Calculated properties

DFT-PBE run on tetragonal FeAgGe4 (I4/mcm) finished: lattice parameter a = 6.048 angstrom, cell parameter along the c axis = 11.02 angstrom
DFT-PBE run on tetragonal TbRhSi3 (I4mm), biaxial ε∥ = -0.75%, (001) plane finished: lattice parameter a = 4.145 angstrom, cell parameter along the c axis = 9.884 angstrom, volumetric mass density = 6.769 g/cc, mean nearest-neighbour distance = 2.486 angstrom, minimum first-shell distance around Si = 2.341 angstrom, longest Si–X distance (X = first-shell neighbor) = 2.550 angstrom
DFT-PBE run on tetragonal Hf2CoPt3Si4 (P-4m2), biaxial ε∥ = +4.5%, (001) plane finished: lattice parameter a = 4.080 angstrom, cell parameter along the c axis = 9.637 angstrom, volumetric mass density = 11.53 g/cc, mean nearest-neighbour distance = 2.483 angstrom, minimum first-shell distance around Hf = 3.076 angstrom, longest Hf–X distance (X = first-shell neighbor) = 3.239 angstrom
DFT (r2SCAN) run on SrBaHfZrO6 (P4/mmm) finished: lattice parameter a = 4.156 angstrom, cell parameter along the c axis = 16.63 angstrom, volumetric mass density = 6.831 g/cc, mean nearest-neighbour distance = 2.238 angstrom
r²SCAN+D3(BJ) run on rhombohedral AsI3 (R-3) finished: lattice parameter a = 7.193 angstrom, cell parameter along the c axis = 20.66 angstrom, volumetric mass density = 4.904 g/cc, mean nearest-neighbour distance = 2.669 angstrom, minimum first-shell distance around As = 2.669 angstrom, longest As–X distance (X = first-shell neighbor) = 3.211 angstrom [experiment: a = 7.187 Å (BiI3 type), density 4.73 g/cm³ (hexagonal, 298 K)]
DFT-PBEsol run on Mg3Zn3W2N8 (Pm), +3% biaxial strain in the (001) plane finished: lattice parameter a = 5.425 angstrom, length of lattice vector b = 6.821 angstrom, cell parameter along the c axis = 5.578 angstrom, volumetric mass density = 6.024 g/cc, mean nearest-neighbour distance = 1.949 angstrom, minimum first-shell distance around Mg = 2.070 angstrom
PBE+D3(BJ) run on orthorhombic PAsO4 (Pnma), biaxial ε∥ = -2.4%, (001) plane finished: lattice parameter a = 8.175 angstrom, length of lattice vector b = 4.941 angstrom, cell parameter along the c axis = 7.568 angstrom, volumetric mass density = 3.692 g/cc, mean nearest-neighbour distance = 1.592 angstrom, minimum first-shell distance around As = 1.833 angstrom [experiment: PAsO4 (Pnma): a = 8.431, b = 5.023, c = 7.204 Å (diffraction, on the paper's own axes)]
DFT (LDA) run on rhombohedral Pb3AsPO8 (R3m), P = 2 GPa finished: lattice parameter a = 5.445 angstrom, cell parameter along the c axis = 19.94 angstrom, volumetric mass density = 8.326 g/cc, mean nearest-neighbour distance = 1.802 angstrom, minimum first-shell distance around O = 1.540 angstrom, longest O–X distance (X = first-shell neighbor) = 1.700 angstrom
DFT (r2SCAN) run on ordered W0.25Mo0.75S2, isolated sheet, uniaxial ε = +4.5% along the shortest lattice translation finished: lattice parameter a = 3.327 angstrom, length of lattice vector b = 10.90 angstrom, mean nearest-neighbour distance = 2.392 angstrom, thickness d from the bottommost to the topmost atom = 3.077 angstrom, minimum first-shell distance around W = 2.387 angstrom, longest W–X distance (X = first-shell neighbor) = 2.434 angstrom
DFT-PBEsol run on trigonal Ba3Hf2TiO9 (P-3m1) finished: lattice parameter a = 5.802 angstrom, cell parameter along the c axis = 7.112 angstrom, volumetric mass density = 7.694 g/cc, mean nearest-neighbour distance = 2.196 angstrom
DFT (r2SCAN) run on orthorhombic SnWO5 (Pmc21), uniaxial strain ε = +2% along [001] finished: lattice parameter a = 3.437 angstrom, length of lattice vector b = 11.78 angstrom, cell parameter along the c axis = 5.544 angstrom, volumetric mass density = 5.662 g/cc, mean nearest-neighbour distance = 1.844 angstrom, minimum first-shell distance around O = 1.706 angstrom
rev-vdW-DF2 run on rhombohedral ordered Si3.5Ge1.5C2 (R3m) finished: lattice parameter a = 3.049 angstrom, cell parameter along the c axis = 75.01 angstrom, volumetric mass density = 3.816 g/cc, mean nearest-neighbour distance = 2.081 angstrom, minimum first-shell distance around C = 1.864 angstrom, longest C–X distance (X = first-shell neighbor) = 1.923 angstrom